Ti2Os3Si in Cmmm by DFT-PBEsol → calculated electronic band gap 0.0 eV
PtCuAl2 in Fm-3m by DFT-PBEsol → average volume per atom 14 Å³/atom
HfNbO4 in I41md by DFT-r2SCAN → net magnetization 0.0 μ_B/atom
WB2S4 in P3m1, (01-16) surface by r²SCAN+rVV10 (remark: may be polar) → surface energy σ 0.9 J/m2
Sc4TeS5 in C2 by r²SCANh → average volume per atom 23 Å³/atom
YMg2 in Fd-3m by DFT-r2SCAN → average volume per atom 26 Å³/atom [measured: YMg2 (P63/mmc): volume 25.47 Å³/atom (diffraction)]
Zr5TiO12 in Pc by r²SCAN+rVV10 → ΔEf -3.7 eV/atom
Ba5Sc2Nb14O23F2 in I4/mmm by DFT-r2SCAN → average volume per atom 14 Å³/atom
Sc4Ge3 in I-43d by r²SCAN+rVV10 → mean energy for a set of vacant lattice sites 2.48 eV
Rb6Cu3Mn2TaSe4S8 in Fddd by DFT-r2SCAN → modulus of elasticity in shear 10 GPa, elastic modulus (E) 25 GPa
ZrAsP in Pnma, compare: mixture by BEEF-vdW against the same mixture → BEEF-vdW decomposition energy ΔEd (compound minus competing-phase mixture) 56 meV/atom
PaVO5 in Pbcm by DFT-PBEsol → compression modulus 154 GPa
AlV2O4 in P2/m by DFT-r2SCAN (remark: the magnetic order is undecided) → net magnetization 0.0 μ_B/atom
Zn2PI(102) surface in I-42d by DFT-r2SCAN → surface energy σ 0.5 J/m2
Ba7Ca8Cu(O2)16 in P1 by PBE0 → density ρ 4.31 g/cm^3, energy above the convex hull of competing phases 89 meV/atom
Ca3Co(SeO3)4 in I41/a by r²SCAN+U (remark: the magnetic order is undecided) → maximum local moment m_max 2.51 μB, spontaneous magnetization 0.11 T, magnetic energy difference ΔE = E_other − EFM (lowest-energy other order) 0.0 meV per magnetic atom
Mg12Zn3TcTe16 in I-43m by r²SCAN+rVV10 → modulus of elasticity in shear 14 GPa, elastic modulus (E) 38 GPa
LiYTe2 in R-3m, (0001) surface by DFT-r2SCAN → ionization energy 4.4 eV
LiCuAl2S4 in P21 by DFT-r2SCAN → ΔEf -1.2 eV/atom
InSnI4 in P1 by DFT-r2SCAN → calculated smallest direct gap 1.87 eV
YTaN2 in P63/mmc by DFT-r2SCAN → net magnetization 0.0 μ_B/atom
lead sesquioxide in P21/c by DFT-r2SCAN → mean surface energy of the equilibrium morphology 0.52 J/m2, dominant facet family's share of the equilibrium crystal shape (ECS) area 35 %, flatness of the crystal's equilibrium form 1.12, elongation of the crystal's equilibrium form 1.34, sphericity of the equilibrium crystal shape 0.88, 5 nm particle formation energy -1.027 eV/atom
KAu in P213 by DFT-HSE06 → calculated smallest direct gap 2.17 eV, calculated band gap in the presence of spin-orbit coupling 1.68 eV
Cu16Se3S5 in P1 by DFT-r2SCAN → density ρ 6.22 g/cm^3, energy above the convex hull of competing phases 36 meV/atom, cohesive energy per atom 3.69 eV/atom